First-principles data

Within HISS, monoclinic Fe₂Co₂Ni₅Au₃ (Cm) is found to have a calculated bandgap of 0.00 eV.
Within r²SCAN, orthorhombic CsNpAgS₃ (Cmcm) (biaxially strained by +2.4% in the (001) plane) is found to have a calculated bandgap of 0.89 eV.
orthorhombic Ti₂Rh₂Co₂ZnAl (Imma) was studied in HSE06, where its calculated bandgap equals 0.00 eV.
Within HSE06+D3(BJ), monoclinic SbGaSe₂Te (Cm) is found to have a calculated bandgap of 0.43 eV.
Within PBEsol+SOC, tetragonal BaYMn₄P₄ (P4/mmm) (at 3 GPa) is found to have a calculated bandgap of 0.00 eV.
orthorhombic HgBrI (Cmc2₁) (at 4 GPa) was studied in DD-RSH-CAM, where its calculated bandgap equals 2.34 eV. In the lab, HgBrI (alloy, Cmc21) at ambient pressure shows a band gap of 2.7 eV (approximate absorption edge from UV-vis diffuse reflectance).
orthorhombic Pd₃Cu₃Sn₂ (Pmmm) was studied in HSE06, where its calculated bandgap equals 0.00 eV.
Within rVV10, rhombohedral CS₂ (carbon bisulfide) (R3̄c) is found to have a calculated bandgap of 2.61 eV.
tetragonal PtRhNiAl₃ (P4mm) was studied in PBEsol+DMFT, where its calculated bandgap equals 0.00 eV.
hexagonal ZrNi₆Zn (P6̄m2) was studied in rev-vdW-DF2, where its calculated bandgap equals 0.00 eV.
trigonal SrCuTeO₆ (P312) was studied in PBEsol+D3(BJ), where its calculated bandgap equals 0.00 eV.
Within GW (G₀W₀@HSE06), tetragonal W₃MoO₁₂ (I4mm) (at 6 GPa) is found to have a calculated bandgap of 1.45 eV.
Within r²SCAN, hexagonal PbCdSe₂ (P6₃mc) is found to have a calculated bandgap of 1.42 eV.
Within B3LYP, cubic Kr (krypton) (Fm3̄m) is found to have a calculated bandgap of 8.81 eV. In experiments on Kr (solid), the band gap is 11.6 eV (ionization to conduction band bottom).
Ga7AlTe2Se6 (P3m1) (-2% uniaxial strain along [1-100]) was studied in r²SCAN+D3(BJ), where its calculated bandgap equals 0.95 eV.
rhombohedral BaCdPCl (R3m) was studied in r²SCANh, where its calculated bandgap equals 2.11 eV.